PBEsol run on In4P2AsSb (P3m1, No. 156), (0001) biaxial strain, ε = -3% finished: volume = 27 Å³/atom
r2SCAN run on NiNb5 (Cmmm, No. 65) finished: lattice constant a = 4.571 Å, lattice constant b = 13.32 Å, lattice constant c = 3.303 Å, density = 8.640 g/cm³, mean distance to the nearest neighbour = 2.723 Å, shortest distance from Ni to its first shell of neighbours = 2.721 Å
r2SCAN+rVV10 run on Ir5V (P4/mmm, No. 123), lattice fixed to that of VPt5 finished: density of states within about 0.2 eV of the Fermi level = 0.920 states/eV per atom
PBEsol run on AlCuNi2 (P4/mmm, No. 123) finished: volume = 11 Å³/atom
LDA run on YMn2Pb2 (I4/mmm) (remark: not the ground state) finished: formation energy = 0.3 eV/atom
r2SCAN run on Be2Zn3Se5 (R3m) finished: volume = 21 Å³/atom
HSE06 run on BaSi (Cmcm) finished: volume = 31 Å³/atom [measured: volume 30.97 Å³/atom (diffraction)]
PBEsol run on Cd2SnTe3 (Pmn21, No. 31) (remark: doubtful) finished: hole mass (harmonic mean over directions) = 0.395 m_e
WC run on Sn3Al2Ba (P6/mmm, No. 191) (remark: doubtful: it includes the strain energy of another functional's geometry) finished: formation energy = -0.2 eV/atom
HSE06 run on Cu2AuIr (R3m, No. 160) (remark: without LO-TO splitting) finished: highest zone-center phonon = 234 cm-1
PBEsol+SOC run on Ag2RhTi (I4/mmm, No. 139), under 4.5 GPa pressure finished: density of states within about 0.2 eV of the Fermi level = 0.412 states/eV per atom, mean Fermi velocity = 4.073 10⁵ m/s
r2SCAN run on LaSr2Ba (P4/mmm, No. 123) (remark: without LO-TO splitting) finished: highest zone-center phonon = 102 cm-1